DFT results

monoclinic BiCdSe2I (space group C2/m)
functional: r2SCAN+rVV10
mean atomic volume: 29.1 Å³/atom
lab value: volume = 29.18 Å³/atom (293 K, diffraction)